DFT results

Compound & Symmetry & Case & Theory & Remark & top zone-centre optical mode [cm⁻¹] & observed \\
\hline
Y$_{2}$ZrO$_{2}$ & I4/mmm & - & PBEsol & without LO-TO splitting & 567 & - \\
Ba$_{3}$Sr$_{2}$CdO$_{6}$ & C2 & - & MACE-MPA-0+D3(BJ) (machine-learned potential) & without LO-TO splitting & 400 & - \\
Cd3HgSeTe3 & P3m1 & - & r2SCAN & without LO-TO splitting & 181 & - \\
WGeO$_{4}$ & P4/mmm & - & PET-OMat-S (machine-learned potential) & without LO-TO splitting & 583 & - \\
Ca$_{3}$In$_{2}$O$_{5}$Se & P4/mmm & - & SevenNet-0 (machine-learned potential) & without LO-TO splitting & 650 & - \\
Sr2CdPBi & P21/m & - & PBEsol & without LO-TO splitting & 324 & - \\
dhcp Al & - & +1.5% (0001) biaxial strain & PBEsol & without LO-TO splitting & 327 & - \\
Ba$_{2}$Ag$_{2}$SnSe$_{4}$S & Cm & - & PET-OMAD-S (machine-learned potential) & without LO-TO splitting & 208 & - \\
K$_{2}$NaP & P6$_{3}$/mmc & - & PBEsol & without LO-TO splitting & 184 & - \\
C40 CrSi$_{2}$ & - & - & PBEsol & without LO-TO splitting & 483 & highest zone-centre phonon 456 cm⁻¹ (the highest Raman-active mode, at 295 K, by Raman spectroscopy, on a single crystal) \\
CuInSn & F$\bar{4}$3m & - & PET-OMat-S (machine-learned potential) & without LO-TO splitting & 133 & - \\
CsRb2PO4 & I-42m & - & MACE-MPA-0 (machine-learned potential) & without LO-TO splitting & 924 & - \\
LiSbS & P2$_{1}$/m & - & rev-vdW-DF2 & without LO-TO splitting & 394 & - \\
Al$_{3}$S$_{4}$ & Fd$\bar{3}$m & - & LDA & without LO-TO splitting & 404 & - \\
Zn3Sn3Se4Te2 & C2/m & - & SevenNet-0 (machine-learned potential) & without LO-TO splitting & 181 & - \\
Ca$_{2}$NiI & P2$_{1}$/m & - & PET-OMat-S (machine-learned potential) & without LO-TO splitting & 200 & - \\